First-principles data

AlNiO3 (R3c), on the lattice of TiNiO3 | r2SCAN meta-GGA | density of states within about 0.2 eV of the Fermi energy 0.212 states/eV per atom | spin polarization near the Fermi level 100 % | arithmetic mean of the Voigt and Reuss shear moduli 55.98 GPa | polycrystalline Young's modulus (Hill) 145.2 GPa | elastic stiffness coefficient c11 220.0 GPa | elastic stiffness coefficient c12 103.0 GPa
O6Pb2PtZn (R3), R3 order with 68% unlike pairs | DFT (PBEsol) | unit-cell parameter a 5.605 Å | lattice constant c 13.95 Å | ρ_calc 10.12 g cm⁻³ | nearest-neighbor distance averaged over all atoms 2.076 Å
Au3Cu4Si (P4/mmm), at 6 GPa | r2SCAN meta-GGA | volume strain ε_V -3.496 %
TiPt2Al (P4/mmm) | vdW-DF3-opt2 | density of states within about 0.2 eV of the Fermi energy 0.732 states/eV per atom | average v_F 3.514 10⁵ m/s
AlHfInZr (P4mm) | PET-OMAD-S (machine-learned potential) | elastic stiffness coefficient c44 80.14 GPa | Poisson's ratio ν_H in the Hill approximation 0.274 | longitudinal wave speed c_L in a polycrystal 4.587 km/s | transverse acoustic velocity v_T in polycrystalline form 2.558 km/s | Debye temperature (elastic) 313.4 K
bcc Fe (Im-3m), -2.4% uniaxial strain along [111] | DFT-LDA | volume 10.4 Å³/atom; vs measured: unstrained Fe (Im-3m): volume = 11.76 Å³/atom (298 K, diffraction)
PtS3SeW (P3m1) | r2SCAN meta-GGA (remark: doubtful: it includes the strain energy of another functional's geometry) | formation enthalpy -0.44 eV per atom
HfPdNiGa (F-43m) | SCAN | density of states within about 0.2 eV of the Fermi energy 0.603 states/eV per atom | average v_F 4.211 10⁵ m/s